{"formula": "In4GaAlAs6", "sg": "No. 156", "case": "+2.4% (0001) biaxial strain", "xc": "DFT (LDA)", "lattice constant a [Å]": 4.274, "length of lattice vector c [Å]": 20.17, "calculated density [g/cm^3]": 5.234, "mean nearest-neighbour (NN) spacing [Å]": 2.544, "shortest bond length from Al to its first coordination sphere [Å]": 2.440, "longest Al–X distance (X = first-shell neighbor) [Å]": 2.557}
{"formula": "GeBiSb3Te7", "sg": "No. 156", "case": "+2% (0001) biaxial strain", "xc": "rev-vdW-DF2", "lattice constant a [Å]": 4.411, "length of lattice vector c [Å]": 23.23, "calculated density [g/cm^3]": 6.534, "mean nearest-neighbour (NN) spacing [Å]": 3.065, "shortest bond length from Te to its first coordination sphere [Å]": 3.030, "longest Te–X distance (X = first-shell neighbor) [Å]": 3.279}
{"formula": "RbNaCuBr4", "sg": "No. 119", "xc": "DFT-PBEsol", "lattice constant a [Å]": 7.439, "length of lattice vector c [Å]": 8.950, "calculated density [g/cm^3]": 3.296, "mean nearest-neighbour (NN) spacing [Å]": 2.616}
{"formula": "SnCdO2", "case": "sheet", "xc": "DFT-PBE", "lattice constant a [Å]": 4.163, "mean nearest-neighbour (NN) spacing [Å]": 2.232, "distance between the outermost atomic planes [Å]": 1.741}
{"formula": "CaMgMn2Bi4", "sg": "Pmm2", "case": "at 6 GPa", "xc": "DFT-PBEsol", "lattice constant a [Å]": 4.341, "lattice constant b [Å]": 4.344, "length of lattice vector c [Å]": 9.460, "calculated density [g/cm^3]": 9.402, "mean nearest-neighbour (NN) spacing [Å]": 2.899, "shortest bond length from Mg to its first coordination sphere [Å]": 3.021}
{"formula": "wurtzite LiF", "sg": "P63mc", "xc": "DFT-PBEsol", "lattice constant a [Å]": 3.096, "length of lattice vector c [Å]": 4.810, "calculated density [g/cm^3]": 2.158, "mean nearest-neighbour (NN) spacing [Å]": 1.864, "measured": "LiF (cubic, Fm-3m): density 2.635 g/cm³ (293 K)"}
{"formula": "ZnSn2GeO4", "sg": "Cm", "case": "at 2 GPa", "xc": "rev-vdW-DF2", "lattice constant a [Å]": 4.918, "lattice constant b [Å]": 4.482, "length of lattice vector c [Å]": 10.79, "calculated density [g/cm^3]": 6.246, "mean nearest-neighbour (NN) spacing [Å]": 2.021}
{"formula": "half-Heusler hafnium nickel stannide", "sg": "No. 216", "xc": "DFT-PBE", "lattice constant a [Å]": 6.115, "calculated density [g/cm^3]": 10.34, "mean nearest-neighbour (NN) spacing [Å]": 2.648, "shortest bond length from Ni to its first coordination sphere [Å]": 2.648, "longest Ni–X distance (X = first-shell neighbor) [Å]": 2.648, "measured": "a = 6.091 Å (powder XRD), density 10.5 g/cm³ (AgAsMg type, powder, X-ray density)"}
{"formula": "PtPdSi2", "sg": "Pmc21", "case": "+1.5% uniaxial strain along [010]", "xc": "DFT-PBE", "lattice constant a [Å]": 3.524, "lattice constant b [Å]": 6.171, "length of lattice vector c [Å]": 5.621, "calculated density [g/cm^3]": 9.717, "mean nearest-neighbour (NN) spacing [Å]": 2.451, "shortest bond length from Si to its first coordination sphere [Å]": 2.430}
{"formula": "cubic perovskite caesium lead iodide", "xc": "DFT-PBEsol", "lattice constant a [Å]": 6.262, "calculated density [g/cm^3]": 4.876, "mean nearest-neighbour (NN) spacing [Å]": 3.390, "shortest bond length from Pb to its first coordination sphere [Å]": 3.131, "longest Pb–X distance (X = first-shell neighbor) [Å]": 3.131, "measured": "a = 6.289 Å (cubic perovskite)"}
{"formula": "TiSnSe4", "sg": "P2/m", "xc": "r2SCAN+D3(BJ)", "lattice constant a [Å]": 6.027, "lattice constant b [Å]": 3.681, "length of lattice vector c [Å]": 6.552, "calculated density [g/cm^3]": 5.513, "mean nearest-neighbour (NN) spacing [Å]": 2.600, "lattice parameter β (conventional cell) [degrees]": 90.85}
{"formula": "W2NbMoGe2Si6", "sg": "No. 6", "case": "+2% (001) biaxial strain", "xc": "DFT-PBEsol", "lattice constant a [Å]": 6.617, "lattice constant b [Å]": 3.300, "length of lattice vector c [Å]": 7.939, "calculated density [g/cm^3]": 8.338, "mean nearest-neighbour (NN) spacing [Å]": 2.607, "shortest bond length from W to its first coordination sphere [Å]": 2.589}
{"formula": "Hf2ZrC2N", "sg": "No. 156", "xc": "DFT-PBE", "lattice constant a [Å]": 3.278, "length of lattice vector c [Å]": 8.023, "calculated density [g/cm^3]": 10.81, "mean nearest-neighbour (NN) spacing [Å]": 2.296}
{"formula": "WMo3O12", "sg": "Pm", "xc": "rVV10", "lattice constant a [Å]": 3.907, "lattice constant b [Å]": 3.731, "length of lattice vector c [Å]": 14.15, "calculated density [g/cm^3]": 5.343, "mean nearest-neighbour (NN) spacing [Å]": 1.784, "lattice parameter β (conventional cell) [degrees]": 90.08}
{"formula": "cobalt monoaluminide (CoAl)", "sg": "No. 12", "case": "+2% (010) biaxial strain", "xc": "DFT-PBE", "lattice constant a [Å]": 8.644, "lattice constant b [Å]": 3.804, "length of lattice vector c [Å]": 5.054, "calculated density [g/cm^3]": 5.727, "mean nearest-neighbour (NN) spacing [Å]": 2.429, "shortest bond length from Co to its first coordination sphere [Å]": 2.408, "measured": "unstrained CoAl (Pm-3m): density 6.04 g/cm³ (given as specific gravity)"}
{"formula": "InGa5N6", "sg": "No. 8", "xc": "DFT-PBE", "lattice constant a [Å]": 12.10, "lattice constant b [Å]": 3.273, "length of lattice vector c [Å]": 7.812, "calculated density [g/cm^3]": 6.093, "mean nearest-neighbour (NN) spacing [Å]": 1.980, "lattice parameter β (conventional cell) [degrees]": 105.3}
{"formula": "Mo3Ru3Co", "sg": "R3m", "case": "+1.5% biaxial strain in the (0001) plane", "xc": "DFT-PBEsol", "lattice constant a [Å]": 2.740, "length of lattice vector c [Å]": 45.58, "calculated density [g/cm^3]": 10.93, "mean nearest-neighbour (NN) spacing [Å]": 2.660, "shortest bond length from Mo to its first coordination sphere [Å]": 2.622, "longest Mo–X distance (X = first-shell neighbor) [Å]": 2.760}
{"formula": "YSc4AlN6", "sg": "P4mm", "case": "+2% biaxial strain in the (001) plane", "xc": "DFT-PBEsol", "lattice constant a [Å]": 3.253, "length of lattice vector c [Å]": 13.27, "calculated density [g/cm^3]": 4.492, "mean nearest-neighbour (NN) spacing [Å]": 2.133, "shortest bond length from Sc to its first coordination sphere [Å]": 2.046, "longest Sc–X distance (X = first-shell neighbor) [Å]": 2.300}
{"formula": "MgHgSeTe", "sg": "R3m", "case": "-1.5% uniaxial strain along [1-100]", "xc": "DFT-PBEsol", "lattice constant a [Å]": 4.395, "length of lattice vector c [Å]": 21.52, "calculated density [g/cm^3]": 5.904, "mean nearest-neighbour (NN) spacing [Å]": 2.669, "shortest bond length from Mg to its first coordination sphere [Å]": 2.617, "longest Mg–X distance (X = first-shell neighbor) [Å]": 2.812}
{"formula": "MnFe2Pt4Ni5", "sg": "P4mm", "case": "-3% uniaxial strain along [001]", "xc": "DFT-PBEsol", "lattice constant a [Å]": 3.797, "length of lattice vector c [Å]": 10.29, "calculated density [g/cm^3]": 13.89, "mean nearest-neighbour (NN) spacing [Å]": 2.518, "shortest bond length from Pt to its first coordination sphere [Å]": 2.598, "longest Pt–X distance (X = first-shell neighbor) [Å]": 2.685}
{"formula": "LiCo6P4", "sg": "P-6m2", "xc": "DFT-PBE", "lattice constant a [Å]": 6.535, "length of lattice vector c [Å]": 3.330, "calculated density [g/cm^3]": 6.532, "mean nearest-neighbour (NN) spacing [Å]": 2.259, "shortest bond length from P to its first coordination sphere [Å]": 2.176, "longest P–X distance (X = first-shell neighbor) [Å]": 2.309}
{"formula": "KLaSn2O6", "sg": "No. 123", "case": "+1% (110) biaxial strain", "xc": "DFT (LDA)", "lattice constant a [Å]": 4.013, "length of lattice vector c [Å]": 8.186, "calculated density [g/cm^3]": 6.443, "mean nearest-neighbour (NN) spacing [Å]": 2.172, "shortest bond length from K to its first coordination sphere [Å]": 2.812, "longest K–X distance (X = first-shell neighbor) [Å]": 3.071}
{"formula": "BaPbHf2O6", "sg": "No. 123", "case": "+0.8% (001) biaxial strain", "xc": "DFT-PBEsol", "lattice constant a [Å]": 4.165, "length of lattice vector c [Å]": 8.226, "calculated density [g/cm^3]": 9.281, "mean nearest-neighbour (NN) spacing [Å]": 2.237, "shortest bond length from O to its first coordination sphere [Å]": 2.034, "longest O–X distance (X = first-shell neighbor) [Å]": 2.082}
{"formula": "Hf3S3Te2Se", "sg": "No. 157", "case": "uniaxially strained by +1% along [11-20]", "xc": "PBE+D3(BJ)", "lattice constant a [Å]": 6.440, "length of lattice vector c [Å]": 6.169, "calculated density [g/cm^3]": 7.198, "mean nearest-neighbour (NN) spacing [Å]": 2.623, "shortest bond length from S to its first coordination sphere [Å]": 2.530, "longest S–X distance (X = first-shell neighbor) [Å]": 2.547}
{"formula": "In4Ga3As7", "sg": "No. 160", "xc": "DFT-PBE", "lattice constant a [Å]": 4.245, "length of lattice vector c [Å]": 73.00, "calculated density [g/cm^3]": 5.217, "mean nearest-neighbour (NN) spacing [Å]": 2.570}
{"formula": "mitrofanovite Pt3Te4", "xc": "PBE+D3(BJ)", "lattice constant a [Å]": 4.002, "length of lattice vector c [Å]": 34.82, "calculated density [g/cm^3]": 11.30, "mean nearest-neighbour (NN) spacing [Å]": 2.647, "shortest bond length from Pt to its first coordination sphere [Å]": 2.614, "longest Pt–X distance (X = first-shell neighbor) [Å]": 2.726, "measured": "a = 3.988, c = 35.39 Å (diffraction)"}
{"formula": "Sb4SSe2Te3", "sg": "No. 8", "case": "+2% (001) biaxial strain", "xc": "PBE+D3(BJ)", "lattice constant a [Å]": 19.78, "lattice constant b [Å]": 4.205, "length of lattice vector c [Å]": 7.052, "calculated density [g/cm^3]": 6.067, "mean nearest-neighbour (NN) spacing [Å]": 2.902, "shortest bond length from Se to its first coordination sphere [Å]": 2.775}
{"formula": "ordered Sn0.75Si0.25O2", "sg": "No. 148", "case": "uniaxially strained by +1% along [11-20]", "xc": "DFT-r2SCAN", "lattice constant a [Å]": 6.893, "length of lattice vector c [Å]": 8.790, "calculated density [g/cm^3]": 7.006, "mean nearest-neighbour (NN) spacing [Å]": 1.904, "shortest bond length from Sn to its first coordination sphere [Å]": 2.002, "longest Sn–X distance (X = first-shell neighbor) [Å]": 2.172}
{"formula": "Au2In3Sb", "sg": "R3m", "case": "-0.75% biaxial strain in the (0001) plane", "xc": "DFT-PBEsol", "lattice constant a [Å]": 4.614, "length of lattice vector c [Å]": 23.27, "calculated density [g/cm^3]": 9.987, "mean nearest-neighbour (NN) spacing [Å]": 2.833, "shortest bond length from Sb to its first coordination sphere [Å]": 2.863, "longest Sb–X distance (X = first-shell neighbor) [Å]": 2.874}
{"formula": "InBaPI2", "sg": "No. 187", "case": "external pressure of 6 GPa", "xc": "rVV10", "lattice constant a [Å]": 4.201, "length of lattice vector c [Å]": 11.38, "calculated density [g/cm^3]": 5.129, "mean nearest-neighbour (NN) spacing [Å]": 2.950, "average distance from the In site to its 3 nearest neighbors [Å]": 2.425}
{"formula": "Sn2Si", "sg": "No. 74", "case": "uniaxially strained by +1% along [010]", "xc": "DFT-r2SCAN", "lattice constant a [Å]": 4.331, "lattice constant b [Å]": 4.424, "length of lattice vector c [Å]": 18.65, "calculated density [g/cm^3]": 4.935, "mean nearest-neighbour (NN) spacing [Å]": 2.639, "shortest bond length from Sn to its first coordination sphere [Å]": 2.643}
{"formula": "Ta3Mo2CrN6", "sg": "P3m1", "case": "-0.5% biaxial strain in the (0001) plane", "xc": "DFT-PBEsol", "lattice constant a [Å]": 2.835, "length of lattice vector c [Å]": 16.93, "calculated density [g/cm^3]": 12.27, "mean nearest-neighbour (NN) spacing [Å]": 2.145, "shortest bond length from Ta to its first coordination sphere [Å]": 2.185, "longest Ta–X distance (X = first-shell neighbor) [Å]": 2.205}